Computed values

We ran PET-MAD-S 1.6 (machine-learned potential) on SnMg7 (space group Fm-3m, #225) (+2% biaxial strain in the (001) plane) and found that its average volume per atom is 23 Å³/atom.
When C10H10Br2N2 (space group P-1, #2) (at 3 GPa) is calculated with HSE06+D3(BJ), the average volume per atom is 10 Å³/atom.
We ran GGA-PBEsol on BiGa2AlN4 (space group Fmm2) (remark: doubtful: it relaxed to a cell whose proportions differ from the given one's by over 8%) and found that its average volume per atom is 13 Å³/atom.
When Ge2Ga2S5 (space group P-3m1) (-3.6% biaxial strain in the (0001) plane) is calculated with r2SCAN+rVV10, the average volume per atom is 18 Å³/atom.
Measurements on Sb2O5 (C2/c) find a volume of 11.37 Å³/atom (diffraction). We ran r²SCAN on diantimony pentoxide (space group Cmmm, #65) and found that its average volume per atom is 14 Å³/atom.
We ran LDA on SnHf2O (space group Cc, #9) and found that its average volume per atom is 17 Å³/atom.
When BiIn2Au8 (space group P-1, #2) (-0.8% biaxial strain in the (100) plane) is calculated with MACE-MPA-0 (machine-learned potential) (remark: doubtful), the average volume per atom is 21 Å³/atom.
Experimentally, InNi2 (P63/mmc) has a volume of 12.97 Å³/atom (diffraction). When InNi2 (space group Cmcm, #63) is calculated with mBEEF, the average volume per atom is 13 Å³/atom.
When PtCu6 (space group R-3) is calculated with r²SCAN, the average volume per atom is 12 Å³/atom.
When ZrTa2Ti3Sn3 (space group Amm2) is calculated with PET-MAD-S 1.6 (machine-learned potential), the average volume per atom is 20 Å³/atom.
When Rh8Au (space group I4/mmm) (-2% biaxial strain in the (001) plane) is calculated with MACE-MPA-0 (machine-learned potential), the average volume per atom is 14 Å³/atom.
When CaIn2Te4 (space group I422) is calculated with PET-OMat-S (machine-learned potential), the average volume per atom is 35 Å³/atom.
When CrZr6Sb2 (space group P-62m, #189) (-0.5% uniaxial strain along [1-100]) is calculated with PET-OMat-S (machine-learned potential), the average volume per atom is 22 Å³/atom.
We ran LAK on tantalum monophosphide (space group I4_1md, #109) (+1.6% uniaxial strain along [110]) and found that its average volume per atom is 16 Å³/atom.
Experimentally, YP (Fm-3m) has a volume of 22.57 Å³/atom (diffraction). When yttrium monophosphide (space group Cmcm, #63) is calculated with r²SCAN, the average volume per atom is 22 Å³/atom.
When IrLuSi3 (space group I4mm, #107) is calculated with GGA-PBEsol, the average volume per atom is 16 Å³/atom.
We ran MACE-MPA-0 (machine-learned potential) on GaAgAu4 (space group Cmmm, #65) and found that its average volume per atom is 18 Å³/atom.
We ran r²SCAN on ordered Al0.25Ga0.75As0.25Sb0.75 (space group P3m1, #156) (-2% biaxial strain in the (0001) plane) and found that its average volume per atom is 27 Å³/atom.
When ordered Sc0.2In0.6Al0.2N (space group Imm2, #44) (+1% biaxial strain in the (001) plane) is calculated with r2SCAN+SOC, the average volume per atom is 14 Å³/atom.
In the lab, C14H14N4O6 (P-1) shows a volume of 9.12 Å³/atom (100 K, diffraction). We ran HSE06+D3 on C14H14N4O6 (space group P-1) and found that its average volume per atom is 9 Å³/atom.
When CsPbI2Br (P21/m) is measured, the volume is 48.16 Å³/atom (295 K, diffraction). When CsPbI2Br (space group Pmmm) is calculated with PET-MAD-S 1.6 (machine-learned potential), the average volume per atom is 46 Å³/atom.
We ran GGA-PBEsol on RbNa3Ga4H4 (space group Pm) and found that its average volume per atom is 20 Å³/atom.
We ran r2SCAN+D3(BJ) on Zr3S2Se2Te2 (space group P3m1) (P3m1 order with 17% unlike pairs) and found that its average volume per atom is 26 Å³/atom.
When SnSe2 (P-3m1) is measured, the volume is 25.73 Å³/atom (diffraction). When 1T-tin(IV) selenide is calculated with CHGNet 0.3.0+D3(BJ) (machine-learned potential) (remark: doubtful: it relaxed to a cell whose proportions differ from the given one's by over 8%), the average volume per atom is 25 Å³/atom.
We ran r²SCAN on ordered Si0.5Ge0.5S2 (space group P222_1, #17) and found that its average volume per atom is 23 Å³/atom.
When Ti2CoNiSi2 (space group R3m) is calculated with PET-OMAD-S (machine-learned potential), the average volume per atom is 14 Å³/atom.
We ran HSE on Al2Cu2AgRh3 (space group Pmmm, #47) (-0.8% uniaxial strain along [010]) and found that its average volume per atom is 13 Å³/atom.
We ran AM05 on Pb2HfBaO6 (space group F-43m, #216) and found that its average volume per atom is 15 Å³/atom.
When Ga2WOF5 (space group I4mm, #107) is calculated with GGA-PBEsol, the average volume per atom is 17 Å³/atom.
Measurements on unstrained Cr2Ti (P63/mmc) find a volume of 14.05 Å³/atom (diffraction). We ran PET-OMat-S (machine-learned potential) on C14 Cr2Ti (-1% biaxial strain in the (0001) plane) and found that its average volume per atom is 13 Å³/atom.
We ran GAM on PtW8 (space group I4/mmm, #139) and found that its average volume per atom is 16 Å³/atom.
We ran r²SCAN on TaHfBa2O6 (space group P4/mmm, #123) and found that its average volume per atom is 14 Å³/atom.